Computed values

| crystal | symmetry | method | remark | result | measured |
|---|---|---|---|---|---|
| Ba | Im-3m | r²SCAN | - | elastic stiffness C11 12.7 GPa; elastic stiffness C12 6.4 GPa; elastic stiffness C44 9.0 GPa | C11 = 12.6 GPa (single crystal), C12 = 8 GPa (single crystal), C44 = 9.5 GPa (300 K, inelastic neutron scattering) |
| RbH2AsO3Se | Cm | r²SCAN | - | m* of holes at 5° from the a-axis 3.4 mₑ; hole effective mass along the b axis 3.6 mₑ; hole mass 5° off the ab-plane normal 20 mₑ | - |
| C17H13NO | P-1 | r²SCAN+rVV10 | - | C 2p PDOS per atom integrated over occupied states 2.8; occupied C 2p band center relative to the valence band maximum -4.93 eV; H 1s PDOS per atom integrated over occupied states 0.7; occupied H 1s band center relative to the valence band maximum -6.07 eV; O 2p PDOS per atom integrated over occupied states 4.7; occupied O 2p band center relative to the valence band maximum -3.01 eV | - |
| Sr5MnS6 | C2/m | r²SCAN+rVV10 | - | pressure derivative of the band gap -58.4 meV/GPa; calculated band gap volume deformation potential 3.35 eV; calculated derivative of the smallest direct gap with respect to ln V 3.50 eV; relative change in magnetic moment per unit volumetric strain, (dM/M)/(dV/V) 0.01; incompressibility K 57.4 GPa | - |
| Sr2PdZrO6 | P2_1/c | r²SCAN | - | Pugh ratio (K/G) 2.05; speed of longitudinal sound waves 6.82 km s⁻¹; transverse wave speed c_T 3.71 km s⁻¹; Debye-averaged speed of sound 4.13 km s⁻¹; Debye temperature 524 K; theoretical minimum κ_L 1.4 W/mK | - |
| RbPb2UBr8 | P2/m | r²SCAN+U | - | Bader partial charge averaged over Rb sites 0.85 e; Bader partial charge averaged over Pb sites 1.24 e; Bader partial charge averaged over U sites 2.04 e; Bader partial charge averaged over Br sites -0.67 e | - |
| NdUBr6 | Amm2 | r²SCAN+rVV10 | - | total magnetic moment μ_tot excluding 4f electrons 3 μB per formula unit; magnetization excluding 4f moments 0.15 T | - |
| Cu2Ga2SeS3 | C2 | r²SCAN | - | r2SCAN gap without SOC 1.07 eV | CuGaS1.5Se0.5 (alloy, I-42d): band gap = 2.29 eV (experimental value quoted from Samanta) |
| ZrBr | R-3m | r²SCAN+rVV10 | - | shear modulus μ 16.0 GPa; E-modulus 42.7 GPa; transverse contraction ratio 0.33; density ρ 5.66 g/cm3; incompressibility K 37.4 GPa; A^U 1.8 | - |
| LaPd2GaGe | P4/nmm | r²SCAN | metallic, and in good metals electrons carry most of the heat | Pugh ratio (K/G) 3.99; speed of longitudinal sound waves 4.24 km s⁻¹; transverse wave speed c_T 1.84 km s⁻¹; Debye-averaged speed of sound 2.08 km s⁻¹; Debye temperature 230 K; theoretical minimum κ_L 0.61 W/mK | - |
| K2PaIr3O12 | C2 | r²SCAN | - | total magnetic moment per atom 0.00 μ_B/atom | - |
| LiIO3 | Pna2_1 | r²SCAN | - | I 5p PDOS per atom integrated over occupied states 2.3; occupied I 5p band center relative to the valence band maximum -4.64 eV; O 2p PDOS per atom integrated over occupied states 5.0; occupied O 2p band center relative to the valence band maximum -1.90 eV | - |
| Sr3Pd2Cu4 | C2/m | r²SCAN | - | V/N 22.4 Å3/atom | - |
| RaTi(BO3)2 | R-3m | r²SCAN with spin–orbit coupling | - | valence-band spin splitting 0.00 meV; valence-band spin-splitting coefficient α 0.00 eV Å; spin-orbit-induced spin splitting in the conduction band 0.00 meV; conduction-band spin-splitting coefficient α 0.00 eV Å | - |
| Na2Hg(HF2)F4 | Pnnm | r²SCAN | - | spontaneous magnetization 0.088 T | - |
| Mg4AuGa | P4/mmm | r²SCAN | - | absorption cross section per unit volume of a small sphere in water from 400 to 700 nm 22 μm²/μm³; absorption cross section per unit volume of a small sphere in water from 700 to 1350 nm 3.1 μm²/μm³ | - |